Calculated properties

compound & space group & case & measured & method & calculated energy gap [eV] \\
\hline
Cu$_3$MgS$_4$ & P4mm & at 16 GPa & - & DFT-PBE & 0.00 \\
cubic HfO2 & Fm-3m & - & HfO2 (phase not stated): band gap = 6.0 eV & PBE0 & 6.15 \\
Cs$_3$Sb & Fm-3m & at 2 GPa & Cs3Sb (DO3, Fm-3m) at ambient pressure: band gap = 1.6 eV & HSE06@PBE & 1.45 \\
tetragonal YC2 & I4/mmm & +3% biaxial strain in the (100) plane, other dimensions held & unstrained YC2 (I4/mmm): band gap = 0 eV (a metal, no gap) & DFT-PBE & 0.00 \\
Al$_2$Ga$_3$YN$_6$ & P3m1 & - & - & DFT (r2SCAN) & 2.59 \\
cubic AlLaO$_3$ & Pm-3m & fixed YAlO$_3$ cell & unstrained AlLaO3 (amorphous): band gap = 5.6 eV & RPBE & 3.67 \\
rock-salt BaS & Fm-3m & - & band gap = 4.0 eV & DFT-PBE & 2.17 \\
Hf3CrN4 & C2/m & - & - & hybrid DFT (HSE06) & 0.00 \\
InAlB$_2$Sb$_4$ & P-4m2 & (110)-plane biaxial strain: +2% & - & revPBE & 0.00 \\
WSeTe & - & 2D slab & - & HSE06@PBE & 1.74 \\
Ti$_4$CN$_3$ & C2/m & (001)-plane biaxial strain: +1.2% & - & DFT (r2SCAN) & 0.00 \\
AlB$_2$Sb$_3$ & P-6m2 & - & - & PBEsol+D3(BJ) & 0.00 \\
TiSiS$_4$ & P-4m2 & - & - & GW (G0W0 from PBE) & 2.14 \\
NaSi$_2$N$_3$ & Cmc2$_1$ & strained +2.25% in shear between [100] and [001] & - & HSE06@PBE & 5.72 \\
Cu$_3$NiRu & I4mm & - & - & DFT (r2SCAN) & 0.00 \\
Sb$_2$Te$_3$ & C2/m & - & Sb2Te3 (R-3m): band gap = 0.3 eV (300 K) & hybrid DFT (HSE06) & 0.45 \\